crystal; space group; system; method; remark; result; observed
Ag2MoBr6; R-3; -; r2SCAN+rVV10; -; formation energy from the elements -0.8 eV per atom; -
Na2AlH5; P4/mmm; -; DFT-LDA; -; orientationally averaged effective hole mass (harmonic average) 0.814 m_0; -
MnHg3Se4; P-43m; ferromagnetic (001) planes stacked antiferromagnetically; DFT (PBEsol); -; "largest local magnetic moment (spin contribution) 4.066 μ_B; energy referenced to the solution from a ferromagnetic initial guess -49.32 meV per Mn atom"; -
InAl4N2As3; I-4m2; -; DFT (r2SCAN); -; "D(E) averaged from about 0.2 eV below to about 0.2 eV above EF 0.098 states/eV per atom; modulus of rigidity (Hill average) 45.84 GPa; E_VRH 119.3 GPa; elastic stiffness c11 169.0 GPa; elastic stiffness c12 69.48 GPa; elastic stiffness c13 78.90 GPa"; -
MgCdHg2S4; R3m; -; DFT (PBEsol); -; formation energy from the elements -0.6 eV per atom; -
MoRh4; I4/mmm; -; DFT (r2SCAN); -; "ρ 11.98 g/cm^3; mean nearest-neighbor separation 2.681 angstrom; length of lattice vector a 2.707 angstrom; c 19.20 angstrom; Rh-site bond length averaged over the 12 nearest neighbours 2.712 angstrom"; -
BaCaMg4As4; Cmme; -; hybrid DFT (HSE06); -; calculated minimum direct energy gap 1.253 eV; -
Hf11Ru; Immm; -3.6% biaxial strain in the (010) plane; DFT (r2SCAN); -; "D(E) averaged from about 0.4 eV below to about 0.4 eV above EF 0.999 states/eV per atom; mean biaxial stress (tension positive) -3.800 GPa"; -
AlGa3N4; Pmm2; -; HSE06+BSE; -; index of refraction n at a wavelength of 589 nm accounting for electron-hole attraction 2.430; -
TiSTe; P2/m; -; PBEsol+DMFT; -; "largest long-lived d-shell local moment in the paramagnetic state 0.103 μ_B; max. d-shell μ_inst 1.524 μ_B; QP mass enhancement 1.126"; -
Fe7Co3PdNi3; P4mm; -; DFT (PBEsol); -; net magnetization 1.8 μB per atom; -
AuCoCl3; Cmc21; -; r2SCAN+D3(BJ); -; mean atomic volume 23 A^3/atom; -
Bi4STe5; Cm; -; rev-vdW-DF2; -; orientationally averaged effective hole mass (harmonic average) 0.122 m_0; -
Mn2Pd4InSn; R-3m; spins ferromagnetic; BEEF-vdW; -; net magnetization 1.1 μB per atom; -
BaNbP2O8; P-3m1; shear strain of +2.25% between the [0001] and [1-100] directions; SevenNet-0 (machine-learned potential); -; "energy difference ΔE with respect to the unstrained lattice 0.296 meV atom⁻¹; shear component of the stress tensor 0.261 GPa"; -
Pd5Au; P4/mmm; -; PET-OMAD-S (machine-learned potential); -; lowest zone-center optical phonon frequency (negative if imaginary) 59.85 1/cm; -
Rh2In2Sn; P-3m1; -; hybrid DFT (HSE06); -; "D(E) averaged from about 0.2 eV below to about 0.2 eV above EF 0.331 states/eV per atom; modulus of rigidity (Hill average) 56.41 GPa; E_VRH 148.9 GPa; elastic stiffness c11 209.6 GPa; elastic stiffness c12 105.6 GPa; elastic stiffness c13 95.61 GPa"; -
Mg3CoO4; Cmmm; -; DFT (r2SCAN); doubtful: the run may have ended in a false, metastable or unconverged electronic or spin state; "length of lattice vector a 5.917 angstrom; b 8.543 angstrom; c 2.961 angstrom"; -
CdHfF6; R-3; -; OFR2; -; mean atomic volume 18 A^3/atom; -
AsSeF; P63mc; -; hybrid DFT (HSE06); -; formation energy from the elements -0.9 eV per atom; -
MgZnSeTe; R3m; -; PET-MAD-S 1.6 (machine-learned potential); without LO-TO splitting; highest-frequency Γ mode without LO–TO splitting 302 1/cm; -
As2S3; P-1; under uniaxial strain of +1.5% in the [010] direction; r2SCAN+D3(BJ); -; "orientationally averaged effective hole mass (harmonic average) 1.423 m_0; energy difference ΔE with respect to the unstrained lattice 0.280 meV atom⁻¹; longitudinal stress in uniaxial tension (+) or compression (−) 0.320 GPa"; -
Cr2Ir; Fd-3m; (001) plane strained biaxially by +1%, remaining dimensions unchanged; DFT (PBEsol); -; "D(E) averaged from about 0.2 eV below to about 0.2 eV above EF 0.786 states/eV per atom; energy difference ΔE with respect to the unstrained lattice 5.238 meV atom⁻¹; mean biaxial stress (tension positive) 6.750 GPa"; -
SrAg2Sn2; P4/nmm; -; hybrid DFT (HSE06); -; mean atomic volume 26 A^3/atom; SrAg2Sn2 (I4/mmm): volume 25.58 Å³/atom (diffraction)